r²SCAN+rVV10 run on IrSn2O6 (No. 14) finished: mass density = 8.44 g/cm3, energy above the lowest-energy combination of other phases = 22 meV/atom, E_coh per atom = 5.12 eV atom⁻¹, electronic DOS g(EF) = 0.19 per eV per atom
r²SCANh run on RuTi2O6 (No. 31) finished: maximum atomic magnetic moment μ_max = 1.07 μB, μ0M = 0.00 T
DFT-r2SCAN run on ZnGa2S4 (Imma), (011) surface (remark: perhaps lowered by a distortion) finished: γ_surf = 0.1 J/m^2
r²SCAN+U run on TiNi2SiO6 (No. 15) finished: cell volume per atom = 10 A^3/atom
r²SCAN+U run on Cu3Ti2Os2O12 (Pn-3) finished: noncollinear (NCL) energy gain ΔE vs. the lowest collinear (CL) state = 0.0 meV per magnetic atom, frozen-geometry noncollinear (NCL) energy gain = 0.0 meV per magnetic atom, energy gain of noncoplanar order over the lowest coplanar or collinear state = 0.0 meV per magnetic atom, energy gain of the lowest magnetic state found (collinear or noncollinear) over the trial's own order = 0.0 meV per magnetic atom, resultant moment per magnetic site with spin orientations relaxed = 0.60 μB, net magnetization μ₀M with unconstrained spin directions = 0.17 T
DFT-r2SCAN run on AlIrMn3 (No. 19) finished: maximum atomic magnetic moment μ_max = 3.84 μB, μ0M = 0.00 T, Fermi-level spin polarization magnitude = 0.00 %, energetic preference for ferromagnetism over the lowest-lying alternative ordering = -160 meV per magnetic atom
DFT-r2SCAN run on Fe2CaGe2(310) (No. 12) finished: γ_surf = 1.0 J/m^2
DFT-HSE06 run on Zr2GeN4 (Pnma) finished: ΔEf = -1.1 eV atom⁻¹
DFT-r2SCAN run on YSr3As3 (No. 161), no spin finished: mass density = 4.80 g/cm3, E_coh per atom = 4.07 eV atom⁻¹
r²SCAN+DMFT at 600 K, paramagnetic run on Ru3O8 (No. 14), double counting: following, bands: r2scan, kelvin: 600 finished: charge gap of the paramagnetic DMFT solution = 0.0 eV, m*/m_DFT from DMFT = 1.27, γ_DMFT per f.u. = 19.8 mJ/(mol K²), DMFT long-time local moment along one axis in the paramagnetic state, maximum over sites = 0.33 μB, largest DMFT instantaneous local moment m_inst along the spin quantisation axis = 1.70 μB
DFT-r2SCAN run on Ti3Cu4S6(10-2) (No. 11) finished: γ_surf = 0.5 J/m^2
DFT-r2SCAN run on vanadium dioxide (No. 119) finished: maximum atomic magnetic moment μ_max = 0.76 μB, μ0M = 0.00 T, Fermi-level spin polarization magnitude = 0.00 %, energetic preference for ferromagnetism over the lowest-lying alternative ordering = -15 meV per magnetic atom
DFT-HSE06 run on SnCs4Te4 (No. 215) finished: calculated energy band gap = 2.1 eV
DFT-r2SCAN run on Nb5B3 (No. 38) finished: cell volume per atom = 13 A^3/atom
DFT-r2SCAN run on Ti3Fe4Ge (Im-3m) finished: bulk elastic modulus = 216 GPa
DFT-PBEsol run on VTi3N4 (No. 221) finished: maximum atomic magnetic moment μ_max = 0.89 μB, μ0M = 0.00 T, Fermi-level spin polarization magnitude = 0.00 %, energetic preference for ferromagnetism over the lowest-lying alternative ordering = -21 meV per magnetic atom
DFT-HSE06 run on SrPbHf2O6 (R3) finished: calculated energy band gap = 4.5 eV
DFT-r2SCAN run on MgGe2As2 (No. 141) finished: ΔEf = -0.2 eV atom⁻¹
r²SCAN+U+rVV10 run on ZnCu2Si4CO12F2 (No. 2) finished: bulk elastic modulus = 53 GPa
DFT-r2SCAN run on MoPdBa2Te4 (No. 1), no spin finished: mass density = 5.92 g/cm3, E_coh per atom = 4.01 eV atom⁻¹, electronic DOS g(EF) = 0.13 per eV per atom
r²SCAN+rVV10 run on HfPdBi2O6 (No. 166) finished: ΔEf = -1.7 eV atom⁻¹
r²SCAN+rVV10 run on SnTl4S3 (No. 14) finished: calculated Eg^dir = 1.07 eV
DFT-r2SCAN run on Mn2SiN (No. 194) finished: mass density = 5.59 g/cm3, energy above the lowest-energy combination of other phases = 315 meV/atom, E_coh per atom = 4.33 eV atom⁻¹, electronic DOS g(EF) = 0.26 per eV per atom
DFT-r2SCAN run on Cd2Th7As5 (No. 65) finished: mass density = 9.44 g/cm3, energy above the lowest-energy combination of other phases = 70 meV/atom, E_coh per atom = 5.27 eV atom⁻¹, electronic DOS g(EF) = 0.87 per eV per atom
r²SCAN+U run on CuSnO3 (P-1) finished: modulus of elasticity in shear = 61 GPa, Young's modulus = 159 GPa
DFT-r2SCAN run on PtCo4Mn3 (No. 38) finished: bulk elastic modulus = 154 GPa
DFT-r2SCAN run on PtRh4Co3 (No. 194) finished: maximum atomic magnetic moment μ_max = 2.23 μB, μ0M = 1.03 T, Fermi-level spin polarization magnitude = 29 %, energetic preference for ferromagnetism over the lowest-lying alternative ordering = 45.9 meV per magnetic atom
r²SCAN+rVV10 run on B4 magnesium sulfide finished: cell volume per atom = 23 A^3/atom; vs experimental value: MgS (Fm-3m): volume = 17.61 Å³/atom (diffraction)
HSEsol run on Cu3Li7Na4SiTe9 (No. 20) finished: cell volume per atom = 24 A^3/atom
DFT-HSE06 run on LiOH·H2O (No. 12) finished: calculated energy band gap = 6.8 eV
DFT-r2SCAN run on Lu2MgZrN4 (I4/mmm) finished: calculated energy band gap = 0.5 eV
r²SCAN+U run on VMg2O3 (No. 11) finished: maximum atomic magnetic moment μ_max = 2.19 μB, μ0M = 0.00 T, energetic preference for ferromagnetism over the lowest-lying alternative ordering = -197 meV per magnetic atom